Within r2SCAN+D4, RbSrTlCl6 in P312 (on the lattice of CsSrTlCl6) is found to have a lowest optical phonon frequency at Γ (imaginary shown as negative) of 27.29 cm⁻¹, an average electronic part of the relative permittivity of 2.500, a zero-frequency electronic refractive index (directional average) of 1.581 and a birefringence Δn (ne − no) of -0.087.
Within DFT-r2SCAN, CaSc2ZrO6 in R-3, rhombohedral is found to have a V/N of 14.1 Å³/atom.
Nb3Ru2Mo in Amm2, orthorhombic was studied in DFT-PBEsol, where its bulk resistivity at room temperature equals 29.6 μΩ·cm.
Within rMS-RPBEl, LuZr3N4 in Cmmm, orthorhombic is found to have a theoretical band gap of 0.00 eV.
TiCuZnAl in Pmmm, orthorhombic was studied in DFT-PBEsol, where its V/N equals 14.0 Å³/atom.
Within DFT-r2SCAN, SrLu2O4 in Fd-3m, cubic is found to have a ρ of 7.512 g/cc, a mean NN distance of 2.263 Å, a lattice parameter a of 9.608 Å and a ⟨dNN⟩ (Sr site, 4-fold coordination) of 2.375 Å.
Li2CaOTe in P4/mmm, tetragonal (lattice parameters set to Li2CaOSe values) was studied in DFT-PBEsol, where its theoretical minimum direct band gap equals 1.577 eV.
Mg2V2IBr7 in Cm, monoclinic was studied in HISS (remark: not the ground state), where its theoretical band gap equals 5.02 eV.
K2CrO2 in P-3m1, trigonal was studied in r2SCAN+rVV10, where its V/N equals 18.7 Å³/atom.
In2PAs in P-4m2 was studied in PET-OMAD-S (machine-learned potential), where its elastic tensor component C44 equals 36.99 GPa, its VRH Poisson's ratio equals 0.295, its hardness (Vickers, empirical estimate) equals 4.175 GPa, its longitudinal wave speed cL in a polycrystal equals 4.276 km s⁻¹, its transverse elastic wave velocity in the polycrystal equals 2.306 km s⁻¹ and its elastic-constant Debye temperature TD equals 256.1 K.
Within DFT-PBEsol, ordered Sr0.5Ca0.5Se2 in P2/c, monoclinic (remark: without LO-TO splitting) is found to have an ω_max(Γ) of 232 cm⁻¹.
ZnTe in Pnma, orthorhombic was studied in bond-order (force field), where its V/N equals 32.6 Å³/atom. In the lab, ZnTe (F-43m) shows a volume of 28.08 Å³/atom (diffraction).
Ca2MgTeO6 in C2/m, monoclinic was studied in r2SCAN+D3(BJ)-ATM, where its average electronic part of the relative permittivity equals 3.438 and its zero-frequency electronic refractive index (directional average) equals 1.854.
Zr3N2 in R-3m (at 3 GPa) was studied in AM05, where its V/N equals 14.0 Å³/atom.
Within DFT-PBEsol, Cd3MgSeTe3 in R3m, rhombohedral is found to have a directionally averaged hole effective mass (harmonic mean) of 0.176 mₑ, a Hill shear modulus of 13.76 GPa, a polycrystalline Young's modulus (Hill) of 37.22 GPa, an elastic tensor component C11 of 64.12 GPa and an elastic tensor component C12 of 32.56 GPa.
wurtzite Si0.5Ge0.5 (at 1 GPa) was studied in DFT-r2SCAN (remark: without LO-TO splitting), where its ω_max(Γ) equals 417 cm⁻¹. When Si0.5Ge0.5 (diamond-type random alloy, Fd-3m) is measured, the highest zone-centre phonon is 490 cm⁻¹ (film, 300 K, Raman scattering).